Calculated properties

With PET-OMat-S (machine-learned potential), we obtain for Mn2CdZn (P4/mmm, #123) a bulk modulus of 79 GPa.
With r2SCAN, we obtain for VRu (Pm-3m, #221) (fixed VFe cell) a density of states within about 0.2 eV of the Fermi level of 1.413 states/eV per atom and a mean Fermi velocity of 3.315 10⁵ m/s.
Calculations on SnSi2O6 (C2, #5) with PBEsol yield a shortest distance from O to its first shell of neighbours of 1.621 Å and a longest distance from O to its first shell of neighbours of 1.637 Å.
Calculations on CdZnSe2 (R3m, #160) with WC yield an energy of formation of -0.59 eV/atom.
With PET-MAD-S 1.6 (machine-learned potential), we obtain for CdPd2 (Fd-3m, #227) a shear modulus (Hill average) of 27.34 GPa, a Young's modulus (Hill average) of 76.26 GPa, an elastic constant C11 of 138.9 GPa, an elastic constant C12 of 112.0 GPa, an elastic constant C44 of 43.87 GPa and a Poisson's ratio (Hill average) of 0.395.
Calculations on Cs2NaCoF6 (Fm-3m, #225) (uniaxially strained by -1.5% along [111]) with PBE yield a spin polarisation near the Fermi level of -100 % and a largest spin moment on one atom of 3.008 μB.
Calculations on a 2D sheet of SnZrTiS6 with HSE03 yield a calculated band gap of 1.14 eV.
Calculations on BaSr2Mn6O12 (P3, #143) with r2SCAN yield a calculated gap between filled and empty bands at the mesh's k-points, which can be wider than the band gap (0 if under 0.1 eV) of 0.14 eV.
Calculations on Sb2SSe2 (P3m1) (at 3 GPa) with B3PW91 yield a calculated smallest direct gap of 0.822 eV. Experimentally, Sb2SSe2 (alloy, Pnma) has a band gap of 1.25 eV (nanostructure, optical absorption).
With r2SCAN+D3(BJ), we obtain for Sc6Se2Te7 (C2/m, #12) a volume of 28.9 Å³/atom.
Calculations on Li2HOCl (Pnma) (+2.4% biaxial strain in the (001) plane, other dimensions held) with PBEsol yield an energy relative to the unstrained cell of 2.073 meV/atom and a mean in-plane stress, positive in tension of 1.272 GPa.
With rSCAN, we obtain for Zn4SeS3 (P-43m, #215) (under 15 GPa pressure) a calculated smallest direct gap of 2.748 eV.
With PBE, we obtain for Al4P3As (Amm2, #38) (fixed Ga4P3As cell) a mean distance to the nearest neighbour of 2.397 Å and a mean distance from the Al site to its 4 nearest neighbours of 2.410 Å.
Calculations on PdFe (P4/mmm, #123) (fixed NiFe cell) with PBEsol yield a density of states within about 0.2 eV of the Fermi level of 0.992 states/eV per atom, a spin polarisation near the Fermi level of 15.11 % and a largest spin moment on one atom of 1.627 μB. Experimentally, unstrained PdFe (P4/mmm) has an ordered moment of 3.01 μB (powder, for Fe, neutron diffraction at room temperature).
Calculations on rubidium calcium bromide (Pm-3m, #221) with SevenNet-0 (machine-learned potential) yield a lowest optical phonon at the zone centre (negative if imaginary) of 23.47 cm⁻¹.
Calculations on wurtzite AlN (P63mc) (-0.5% biaxial strain in the (0001) plane) with MACE-MPA-0 (machine-learned potential) yield a volume of 10.6 Å³/atom. In experiments on unstrained AlN (P63mc), the volume is 10.43 Å³/atom (diffraction).
Calculations on CsCl-type AlRu with SevenNet-l3i5 (machine-learned potential) (remark: without LO-TO splitting) yield a top optical phonon of 237 cm-1.
Calculations on Sr2SnTiO6 (Pmm2) with PBE (remark: without LO-TO splitting) yield a top optical phonon of 731 cm-1.
Calculations on SnPb2C3 (Imm2, #44) with rVV10 (remark: doubtful: it includes the strain energy of another functional's geometry) yield an energy of formation of 1.21 eV/atom.
Calculations on Sc2InGaN4 (P3m1, #156) (P3m1 chemical order, 40% hetero-pairs) with PBEsol yield a calculated band gap of 1.28 eV.
Calculations on wurtzite SiGe (P63mc, #186) with r2SCAN yield a bulk modulus of 85 GPa.
With PBEsol, we obtain for Pb3HfZr2O9 (Cmmm, #65) a calculated band gap of 2.33 eV.
With PBE+D3(BJ), we obtain for a sheet of CdInAlSe4 (on the lattice of CdInAlS4) a mean electron mass of 0.16 m_e.
With r2SCAN+rVV10, we obtain for TaMoSe3Te (P3m1, #156) a density of states within about 0.2 eV of the Fermi level of 0.515 states/eV per atom.